1. triclinic Fe<sub>2</sub>B<sub>2</sub>O<sub>5</sub> (P-1, triclinic): r2SCAN+U max. atomic moment 3.43 Bohr magnetons, μ<sub>0M</sub> 0.00 T, energy change from FM to the most stable non-FM ordering -4 meV per magnetic atom
2. Sc2Zr (C2/m): r²SCAN (remark: the magnetic order is undecided) max. atomic moment 0.23 Bohr magnetons, μ<sub>0M</sub> 0.10 T, absolute value of the spin polarization at E<sub>F</sub> 29 %, energy change from FM to the most stable non-FM ordering 1 meV per magnetic atom
3. γ′-Fe<sub>4</sub>N: r²SCAN max. atomic moment 3.12 Bohr magnetons, μ<sub>0M</sub> 2.33 T, absolute value of the spin polarization at E<sub>F</sub> 60 %, energy change from FM to the most stable non-FM ordering 272 meV per magnetic atom; vs experiment: ordered moment = 2.01 μB (γ' antiperovskite, for Fe, face-centre site Fe II), saturation magnetisation = 1.81 T (γ′, antiperovskite, 298 K)
4. Ti2VO4 (Fdd2): r2SCANh max. atomic moment 1.96 Bohr magnetons, μ<sub>0M</sub> 0.16 T, energy change from FM to the most stable non-FM ordering 3 meV per magnetic atom
5. trigonal Sc-Co-Sn compound Sc<sub>3</sub>Co<sub>8</sub>Sn (P3m1, trigonal): r²SCAN max. atomic moment 1.84 Bohr magnetons, μ<sub>0M</sub> 0.79 T, absolute value of the spin polarization at E<sub>F</sub> 68 %, energy change from FM to the most stable non-FM ordering 29 meV per magnetic atom
6. orthorhombic FeAlGe (iron aluminum germanide) (Fddd, orthorhombic): r²SCAN max. atomic moment 1.82 Bohr magnetons, μ<sub>0M</sub> 0.48 T, absolute value of the spin polarization at E<sub>F</sub> 5 %, energy change from FM to the most stable non-FM ordering 22 meV per magnetic atom
7. rhombohedral GdB (gadolinium boride) (R-3m, rhombohedral): r²SCAN max. atomic moment 7.22 Bohr magnetons, μ<sub>0M</sub> 2.62 T, absolute value of the spin polarization at E<sub>F</sub> 33 %, energy change from FM to the most stable non-FM ordering 15 meV per magnetic atom
8. orthorhombic Fe-Ga-Al compound Fe<sub>3</sub>GaAl<sub>2</sub> (Pmmm, orthorhombic): r²SCAN max. atomic moment 2.30 Bohr magnetons, μ<sub>0M</sub> 0.00 T, absolute value of the spin polarization at E<sub>F</sub> 0.00 %
9. cubic Cr-Fe compound CrFe<sub>3</sub> (Pm-3m, cubic): OFR2 max. atomic moment 1.83 Bohr magnetons, μ<sub>0M</sub> 0.66 T, absolute value of the spin polarization at E<sub>F</sub> 19 %
10. orthorhombic La-Mg-Ag compound La<sub>11</sub>Mg<sub>9</sub>Ag<sub>4</sub> (Cmmm, orthorhombic): r²SCAN (remark: the magnetic order is undecided) max. atomic moment 0.06 Bohr magnetons, μ<sub>0M</sub> 0.01 T, absolute value of the spin polarization at E<sub>F</sub> 0.00 %
11. Mn3Ir (P63/mmc): r²SCAN max. atomic moment 3.75 Bohr magnetons, μ<sub>0M</sub> 0.83 T, absolute value of the spin polarization at E<sub>F</sub> 33 %, energy change from FM to the most stable non-FM ordering -333 meV per magnetic atom; vs experiment: Mn3Ir (L12 (AuCu3 type), Pm-3m): ordered moment = 2.6 μB (for Mn)
12. monoclinic Fe-Co-Ga compound Fe<sub>3</sub>CoGa (Cm, monoclinic): r2SCAN+rVV10 max. atomic moment 2.90 Bohr magnetons, μ<sub>0M</sub> 1.87 T, absolute value of the spin polarization at E<sub>F</sub> 26 %, energy change from FM to the most stable non-FM ordering 57 meV per magnetic atom
13. A15 V3Pd (Pm-3n): r²SCAN max. atomic moment 0.91 Bohr magnetons, μ<sub>0M</sub> 0.00 T, absolute value of the spin polarization at E<sub>F</sub> 0.00 %, energy change from FM to the most stable non-FM ordering -35.9 meV per magnetic atom
14. orthorhombic MnPdAs (manganese palladium arsenide) (Pnma, orthorhombic): r²SCAN max. atomic moment 4.08 Bohr magnetons, μ<sub>0M</sub> 0.97 T, absolute value of the spin polarization at E<sub>F</sub> 89 %, energy change from FM to the most stable non-FM ordering 36 meV per magnetic atom
15. trigonal CaVTeO<sub>6</sub> (P-31c, trigonal): r2SCAN+U max. atomic moment 0.81 Bohr magnetons, μ<sub>0M</sub> 0.00 T, energy change from FM to the most stable non-FM ordering -4 meV per magnetic atom
16. hexagonal Zr-Ti-Ga compound Zr<sub>3</sub>Ti<sub>2</sub>Ga<sub>3</sub> (P6<sub>3</sub>/mcm, hexagonal): r²SCAN (remark: the magnetic order is undecided) max. atomic moment 0.59 Bohr magnetons, μ<sub>0M</sub> 0.14 T, absolute value of the spin polarization at E<sub>F</sub> 46 %, energy change from FM to the most stable non-FM ordering 1 meV per magnetic atom
17. triclinic PbMoF<sub>6</sub> (lead molybdenum fluoride) (P-1, triclinic): r²SCAN (remark: the magnetic order is undecided) max. atomic moment 1.06 Bohr magnetons, μ<sub>0M</sub> 0.22 T, energy change from FM to the most stable non-FM ordering 0.0 meV per magnetic atom
18. hexagonal NbFeB (niobium iron boride) (P-62m, hexagonal): r²SCAN max. atomic moment 1.82 Bohr magnetons, μ<sub>0M</sub> 0.13 T, absolute value of the spin polarization at E<sub>F</sub> 28 %, energy change from FM to the most stable non-FM ordering -129 meV per magnetic atom
19. monoclinic LiNi<sub>3</sub>AlO<sub>5</sub> (lithium nickel aluminum oxide) (Cm, monoclinic): HSE max. atomic moment 1.68 Bohr magnetons, μ<sub>0M</sub> 0.00 T, energy change from FM to the most stable non-FM ordering -76 meV per magnetic atom
20. KRuO4 (I41/a): HSE max. atomic moment 0.38 Bohr magnetons, μ<sub>0M</sub> 0.00 T, energy change from FM to the most stable non-FM ordering -5 meV per magnetic atom; vs experiment: ordered moment = 0.57 μB (for Ru, 3.5 K, neutron powder diffraction)
21. cubic Cd<sub>6</sub>MnO<sub>8</sub> (cadmium manganese oxide) (Fm-3m, cubic): HSE max. atomic moment 2.74 Bohr magnetons, μ<sub>0M</sub> 0.00 T, energy change from FM to the most stable non-FM ordering -3 meV per magnetic atom
22. infinite-layer SrFeO<sub>2</sub>: r²SCAN max. atomic moment 3.30 Bohr magnetons, μ<sub>0M</sub> 0.00 T, energy change from FM to the most stable non-FM ordering -143 meV per magnetic atom; vs experiment: ordered moment = 3.6 μB (for Fe, 10 K, neutron powder diffraction)
23. monoclinic CaLaO<sub>2</sub>(O<sub>2</sub>) (Cm, monoclinic): r2SCAN+rVV10 (remark: the magnetic order is undecided) max. atomic moment 0.33 Bohr magnetons, μ<sub>0M</sub> 0.13 T, energy change from FM to the most stable non-FM ordering 0.0 meV per magnetic atom
24. colquiriite-type LiCaCrF<sub>6</sub>: HSE (remark: the magnetic order is undecided) max. atomic moment 2.43 Bohr magnetons, μ<sub>0M</sub> 0.31 T, energy change from FM to the most stable non-FM ordering 0.0 meV per magnetic atom
25. Y12MgCo5 (Immm): r²SCAN max. atomic moment 1.50 Bohr magnetons, μ<sub>0M</sub> 0.00 T, absolute value of the spin polarization at E<sub>F</sub> 0.00 %, energy change from FM to the most stable non-FM ordering -21 meV per magnetic atom
26. monoclinic Dy-Mg-Co compound Dy<sub>4</sub>Mg<sub>3</sub>Co<sub>2</sub> (P2/m, monoclinic): r²SCAN (remark: 4f moments left out) max. atomic moment 1.21 Bohr magnetons, μ<sub>0M</sub> 0.00 T, absolute value of the spin polarization at E<sub>F</sub> 0.00 %, energy change from FM to the most stable non-FM ordering -6 meV per magnetic atom
27. orthorhombic MgAlCrS<sub>4</sub> (magnesium aluminum chromium sulfide) (Imma, orthorhombic): r²SCAN max. atomic moment 2.78 Bohr magnetons, μ<sub>0M</sub> 0.00 T, energy change from FM to the most stable non-FM ordering -7 meV per magnetic atom
28. trigonal Mn-Co-Ga compound MnCoGa (P3m1, trigonal): r²SCAN (remark: the magnetic order is undecided) max. atomic moment 3.29 Bohr magnetons, μ<sub>0M</sub> 0.33 T, absolute value of the spin polarization at E<sub>F</sub> 63 %, energy change from FM to the most stable non-FM ordering -16 meV per magnetic atom
29. Mn2In2O7 (Fd-3m): r²SCAN max. atomic moment 2.55 Bohr magnetons, μ<sub>0M</sub> 0.61 T, energy change from FM to the most stable non-FM ordering 9 meV per magnetic atom
30. orthorhombic PdCr<sub>2</sub>O<sub>6</sub> (palladium chromium oxide) (Pnnm, orthorhombic): r²SCAN max. atomic moment 1.66 Bohr magnetons, μ<sub>0M</sub> 0.00 T, energy change from FM to the most stable non-FM ordering -15 meV per magnetic atom
31. MgV3O8 (C2/m): r2SCAN+U (remark: the magnetic order is undecided) max. atomic moment 0.79 Bohr magnetons, μ<sub>0M</sub> 0.08 T, energy change from FM to the most stable non-FM ordering -0.2 meV per magnetic atom
32. cubic Ni<sub>3</sub>VTe<sub>4</sub> (nickel vanadium telluride) (P-43m, cubic): r²SCAN max. atomic moment 1.01 Bohr magnetons, μ<sub>0M</sub> 0.15 T, absolute value of the spin polarization at E<sub>F</sub> 18 %, energy change from FM to the most stable non-FM ordering 12 meV per magnetic atom